First-principles data

compound & symmetry & case & observed & functional & remark & result \\
\hline
RbTl2ClF2 & #11 & - & - & r²SCAN+rVV10 & - & effective mass of holes at 8° to the c-axis 7.9 m_e; effective hole mass at right angles to that direction 1.1 m_e \\
Ni6Zn5In & #71 & - & - & r²SCAN & - & real part of the dielectric function at 633 nm -8.7; imaginary part of the dielectric function at 633 nm 13 \\
Sc10Ge3Sb3 & P-62m & - & - & r²SCAN & - & ε2^inter(3 eV) 12; ε2^inter(5 eV) 11 \\
WPtAu & #129 & - & - & r²SCAN & - & ρλ along the worst axis 26.1 ×10⁻¹⁶ Ω m² \\
Sr2CaPt4Ga3 & P-4m2 & - & - & r²SCAN & - & mean Sr Bader volume 18.5 Å³; mean Ca Bader volume 12.9 Å³; mean Pt Bader volume 27.9 Å³; mean Ga Bader volume 16.7 Å³ \\
La3IrGa & #2 & iridium-193 Mössbauer spectra & - & r²SCAN & - & δ(Ir) relative to metallic Ir 3.01 mm/s \\
YIn2GaBr6 & R3 & - & - & r²SCAN+rVV10 shifted to the HSE06 gap & - & ordinary refractive index at 589 nm 2.25; c-axis refractive index at 589 nm 2.17 \\
Li3Sr2PaSe6 & #12 & - & - & r²SCAN+rVV10 shifted to the HSE06 gap & - & theoretical energy difference ΔE (absorption onset minus band gap) 0.17 eV; optical absorption edge at 10 μm⁻¹ (direct transitions only) 3.19 eV; α at 589 nm (direct transitions only) 0.00 per μm; photovoltaic efficiency limit of a 0.5 μm film from direct optical transitions 5.3 % \\
Ba3Ga2Sn4 & #12 & - & - & r²SCAN & - & Ba 5p electron count per atom (filled states) 6.0; centre of gravity of the occupied Ba 5p states with respect to the Fermi energy -13.94 eV; Ga 4s electron count per atom (filled states) 1.3; centre of gravity of the occupied Ga 4s states with respect to the Fermi energy -6.22 eV; Ga 4p electron count per atom (filled states) 2.5; centre of gravity of the occupied Ga 4p states with respect to the Fermi energy -2.60 eV \\
monoclinic Li2ZrF6 & #14 & - & - & r²SCAN & - & Vzz(Zr) -9.59 ×10²¹ V/m²; asymmetry parameter of the electric field gradient at Zr 0.62; magnitude of the Zr quadrupole coupling constant 40.8 MHz; max. NQR freq. (Zr) 11.5 MHz \\
Sr2CuSi3 & Fmmm & - & - & r²SCAN & - & mean Sr Bader volume 19.4 Å³; mean Cu Bader volume 20.3 Å³; mean Si Bader volume 25.5 Å³ \\
SrNiIn4 & #63 & - & - & r²SCAN & - & DOS at the Fermi level 0.37 per eV per atom \\
Fr2LiCeBr6 & Fm-3m & - & - & r²SCAN+U shifted to the HSE06 gap & - & optical absorption edge at 10 μm⁻¹ (direct transitions only) 7.07 eV; α at 589 nm (direct transitions only) 0.00 per μm; photovoltaic efficiency limit of a 0.5 μm film from direct optical transitions 0.0 % \\
BaSnO3 & P21/c & 119Sn Mössbauer spectrum & - & r²SCAN & - & isomeric shift of Sn referred to CaSnO3 or SnO2 0.30 mm/s; Sn quadrupole splitting 1.45 mm/s; Vzz(Sn) -15.5 ×10²¹ V/m²; asymmetry parameter of the electric field gradient at Sn 0.91 \\
Ca2AlVO6 & #12 & - & - & r²SCAN & - & rate of change of the band gap with pressure 9.9 meV/GPa; theoretical change in band gap per unit volumetric strain -1.95 eV; theoretical derivative of the smallest direct gap with respect to ln V -1.96 eV; modulus of hydrostatic compression 198 GPa \\
La2Pt4CuZn3 & P-4m2 & - & - & r²SCAN & - & ρλ along the worst axis 24.0 ×10⁻¹⁶ Ω m² \\
GaAl3N4 & #31 & - & Al0.75Ga0.25N (alloy, wurtzite, P63mc): band gap 5.25 eV (film, 300 K, deep-UV photoluminescence); GaAl3N4 (alloy, P63mc): band gap 5.2 eV (film, doped, 295 K, photoluminescence) & GW (G0W0 from r²SCAN) & - & theoretical lowest direct bandgap 5.59 eV; QP renormalization factor Z_VBM 0.80; Z_CBM 0.83; theoretical Eg^SOC 5.59 eV; theoretical minimum direct band gap with spin-orbit coupling 5.59 eV \\
Ca3YAs3 & P213 & - & - & r²SCAN & - & elastic modulus c11 116 GPa; elastic modulus c12 23.9 GPa; elastic modulus c44 28.6 GPa \\
BaAuGa2Si & Imm2 & - & - & r²SCAN & - & reflectivity (450 nm) 55 %; reflectivity (550 nm) 56 %; reflectivity (633 nm) 55 %; reflectivity (650 nm) 55 % \\
Mg2IrAl & #194 & - & - & r²SCAN & metallic, and in good metals electrons carry most of the heat & bulk-to-shear modulus ratio 2.27; compressional wave velocity 5.05 km/s; shear sound velocity 2.66 km/s; average elastic wave velocity vm 2.98 km/s; Debye temperature (ΘD) 342 K; κL,min 0.86 W/m·K \\
CoTiTeO6 & P-31c & - & - & r²SCAN+U & - & E above hull 51 meV per atom; theoretical density 5.47 g/cm3; E_form (SOC) -1.880 eV/atom \\
Ag8Ga2Al3 & #12 & - & - & r²SCAN & - & mean Bader effective charge QB of Ag -0.40 e; mean Bader effective charge QB of Ga 0.08 e; mean Bader effective charge QB of Al 1.02 e \\
HfMoCo4 & #216 & - & - & r²SCAN & - & average volume per atom 13 Å3/atom \\
beta-Ba(OH)2 & - & - & - & HSE06 & - & theoretical electronic band gap 6.3 eV \\
Cu3Ag & #12 & - & - & r²SCAN & - & shear modulus of elasticity 37.2 GPa; Young modulus 103 GPa; Poisson ratio (ν) 0.38; theoretical density 9.57 g/cm3; modulus of hydrostatic compression 139 GPa; universal elastic anisotropy index 2.4 \\
RbC10 & #204 & - & volume 11.64 Å³/atom (diffraction) & r²SCAN & - & average volume per atom 12 Å3/atom \\
Ni13Pt2 & #2 & - & - & r²SCAN & - & mean Bader effective charge QB of Ni 0.10 e; mean Bader effective charge QB of Pt -0.67 e \\
La3Pd7Cu2 & #166 & - & - & r²SCAN & - & Vzz(Cu) -4.99 ×10²¹ V/m²; asymmetry parameter of the electric field gradient at Cu 0.00; magnitude of the Cu quadrupole coupling constant 26.5 MHz; max. NQR freq. (Cu) 13.3 MHz \\
Ba8Pt3Si43 & #155 & - & - & r²SCAN & - & DOS at the Fermi level 0.23 per eV per atom \\
Ca2La3Sn4 & #14 & - & - & r²SCAN & - & mean Bader effective charge QB of Ca 1.39 e; mean Bader effective charge QB of La 1.32 e; mean Bader effective charge QB of Sn -1.68 e \\
ScCu2In & #194 & - & ScCu2In (Fm-3m): volume 16.09 Å³/atom (diffraction) & r²SCAN & - & average volume per atom 17 Å3/atom \\
KVTeO6 & #163 & - & - & r²SCAN & - & average volume per atom 15 Å3/atom \\